Computed values

Experiment gives MgGeO3 (Pbca) at ambient pressure an optical gap of 5.68 eV (polycrystal, 295 K, diffuse reflectance).
Q: What does SCAN give for magnesium metagermanate (MgGeO3) in R32, no. 155 (under 8 GPa)?
A: The theoretical direct band gap is 3.736 eV.

Q: What does PBE give for Zr2LaNaO6 in I-42m, no. 121 ((001) biaxial strain, ε_∥ = +3%, ε_⊥ = 0)?
A: The theoretical direct band gap is 3.487 eV.

In experiments on In0.25Ga0.75Sb (alloy, F-43m) at ambient pressure, the band gap is 0.5 eV (polycrystal, 300 K, electrical and optical).
Q: What does PBEsol give for ordered In0.25Ga0.75Sb in R3m, no. 160 (under 8 GPa) (remark: doubtful: the gap is so narrow that the bands may be crossed or inverted)?
A: The theoretical direct band gap is 0.062 eV.

Q: What does PBEsol give for ordered Cs0.6Rb0.4Cl in P4/mmm, no. 123?
A: The theoretical direct band gap is 4.732 eV.

Q: What does HSE06@PBE give for Ga4GeS8 in C2/m?
A: The theoretical direct band gap is 1.544 eV.

Q: What does GW (G₀W₀@PBE) give for 1T-SnSSe?
A: The theoretical direct band gap is 1.875 eV.

When Al0.2Ga0.8As (alloy, F-43m) is measured, the band gap is 1.7 eV (film, host layers of quantum well solar cell).
Task: estimate the GW (G₀W₀@PBE) result for AlGa4As5 in I-4.
Answer: theoretical direct band gap 1.559 eV

Experimentally, CdF2 (Fm-3m) has a smallest direct gap of 8.4 eV.
Q: What does r²SCAN give for cubic cadmium difluoride?
A: The theoretical direct band gap is 4.306 eV.

Q: What does HSE06@PBE give for Ga2InN3 in P63mc, no. 186 (ε_[11-20] = +3%, uniaxial)?
A: The theoretical direct band gap is 1.542 eV.

Task: estimate the rev-vdW-DF2 result for ZnSnO2 in P21/m.
Answer: theoretical direct band gap 1.473 eV

Task: estimate the HSE06@PBE result for Ga3InY2N6 in P31m, no. 157.
Answer: theoretical direct band gap 2.415 eV

Measurements on TaScBa2O6 (Fm-3m) find a band gap of 4.66 eV (powder, diffuse reflectance).
Q: What does HSE06+D3(BJ)-ATM give for TaScBa2O6 in P4/mmm, no. 123?
A: The theoretical direct band gap is 2.631 eV.

Q: What does HSE06@PBE give for Zn6Cd2S6TeSe in Pm, no. 6?
A: The theoretical direct band gap is 1.504 eV.

Q: What does HSE06@PBE give for Al2GaInSe6 in R3, no. 146 (ε_[11-20] = +1%, uniaxial) (remark: doubtful: the step to a band edge, which was taken from another method's bands, may not hold here)?
A: The theoretical direct band gap is 1.076 eV.

In experiments on CsCdCl3 (P63/mmc), the optical gap is 4.75 eV (optical absorption).
Q: What does PBE0@PBE give for cubic cesium cadmium trichloride?
A: The theoretical direct band gap is 4.501 eV.

Q: What does HSEsol give for SnTiCa2O6 in P4/mmm, no. 123?
A: The theoretical direct band gap is 3.983 eV.